## orthorhombic Ca₃GeS (Imma, No. 74), -4.5% uniaxial strain along [010], other dimensions held
DFT (PBEsol) results
calculated lowest direct bandgap: 0.591 eV

## bronze-phase TiO₂, +0.8% biaxial strain in the (001) plane
DFT (PBEsol) results
a-axis lattice constant: 12.26 Å
b-axis length: 3.763 Å
c-axis lattice parameter: 6.501 Å
mass per unit volume: 3.701 g cm⁻³
average nearest-neighbor distance: 1.857 Å
minimum distance from Ti to its nearest neighbors: 1.765 Å
lab value: TiO2 (C2/m): a = 12.179, b = 3.741, c = 6.525 Å (powder, diffraction, on the paper's own axes); unstrained TiO2 (TiO2(B), monoclinic, C2/m): density = 3.73 g/cm³

## trigonal ordered Sn₀.₅Ge₀.₅S₀.₅Se₁.₅ (P3m1, No. 156)
PET-MAD-S 1.6+D3(BJ) (machine-learned potential) results
remark: without LO-TO splitting
maximum zone-center phonon frequency (no LO-TO splitting): 342 1/cm

## BiAs₃Se₂Te₄, two-dimensional crystal, on the lattice of BiSb3Se2Te4
DFT-LDA results
remark: doubtful
electron affinity: 5.3 eV

## tetragonal YScIn₂N₄ (I4/mmm, No. 139)
SevenNet-l3i5 (machine-learned potential) results
volume: 13 Å^3/atom

## tetragonal KScHf₂O₆ (P4/mmm, No. 123)
r2SCAN meta-GGA results
calculated VBM–CBM gap: 2.1 eV

## tetragonal Ba₂ZrSnO₆ (P4/mmm, No. 123), -1.2% biaxial strain in the (001) plane
DFT (PBE) results
conduction-band effective mass: 0.31 m₀

## HfNb7N8 (P2/m)
DFT-LDA results
N(E) within ~0.4 eV of E_F: 0.397 states/eV per atom

## orthorhombic GdNiO₃
PBE+U results
a-axis lattice constant: 5.593 Å
b-axis length: 7.599 Å
c-axis lattice parameter: 5.302 Å
lab value: a = 5.49, b = 7.512, c = 5.26 Å (powder, 303 K, synchrotron X-ray diffraction, on the paper's own axes)

## L12 YAl₃ (Pm3̄m, No. 221)
PET-MAD-S 1.6 (machine-learned potential) results
volume: 19 Å^3/atom

## PtV (P4/mmm)
optB86b-vdW results
N(E) within ~0.4 eV of E_F: 0.853 states/eV per atom

## orthorhombic ordered Zr₀.₂₅Hf₀.₇₅O₂ (C222, No. 21), +1% biaxial strain in the (010) plane
DFT (PBEsol) results
remark: doubtful
orientationally averaged effective hole mass (harmonic average): 1.706 m₀

## rhombohedral ordered Mg₀.₅Zn₀.₅GeO₃ (R3, No. 146)
DFT (PBE) results
calculated lowest direct bandgap: 1.914 eV

## rhombohedral ordered In₁.₅Ga₀.₅S₃ (R3, No. 146), +3% biaxial strain in the (0001) plane
revTPSS results
remark: doubtful: the gap is so narrow that the bands may be inverted
orientationally averaged effective hole mass (harmonic average): 0.731 m₀

## Ca3P4 (Fdd2)
HSE06@PBE results
calculated lowest direct bandgap: 1.797 eV

## Co9Pt2Pd (P4/mmm)
DFT-LDA results
net magnetic moment μ: 1.3 μB/atom

## rhombohedral Co₂PtNi₂ (R3m, No. 160)
EAM (force field) results
lowest optical-branch frequency at the BZ center (negative for an imaginary mode): 57.46 1/cm

## Ta4NbC5 (C2/m)
DFT (PBEsol) results
volume: 11 Å^3/atom

## ordered In₀.₅Ga₀.₅S, two-dimensional crystal
DFT (PBEsol) results
ΔE_f: -0.6 eV per atom

## monoclinic Al₂Ga₂SiO₈ (C2/m, No. 12), +1.6% uniaxial strain along [100]
PET-OMat-S (machine-learned potential) results
E(ε) − E(0): 1.242 meV/atom
uniaxial stress σ (positive in tension): 2.422 GPa

## trigonal ZnGeN₂ (P3m1, No. 156)
r2SCAN+SOC results
remark: doubtful: it includes the strain energy of another functional's geometry
ΔE_f: -0.1 eV per atom

## Ta3W3N4 (P4mm)
PET-OMat-S (machine-learned potential) results
volume: 12 Å^3/atom

## rhombohedral ordered GaP₀.₄As₀.₆ (R3m, No. 160), +0.75% uniaxial strain along [11-20]
PET-OMAD-S+D3(BJ) (machine-learned potential) results
E(ε) − E(0): 0.348 meV/atom
uniaxial stress σ (positive in tension): 0.750 GPa

## orthorhombic AlMoPt₂ (Pmm2, No. 25)
DFT (PBEsol) results
N(E) within ~0.2 eV of E_F: 0.556 states/eV per atom
mean Fermi speed: 3.623 10⁵ m/s